With HSE06 hybrid DFT, we obtain for cadmium sulfide (space group P4₂/mnm) a calculated smallest direct gap of 2.322 eV. Experimentally, CdS (P63mc) has a band gap of 2.42 eV.
Calculations on the (10-10) surface of V2ZnN (space group P63/mmc) (5.0 Å film) with HISS yield a work function φ of 4.05 eV.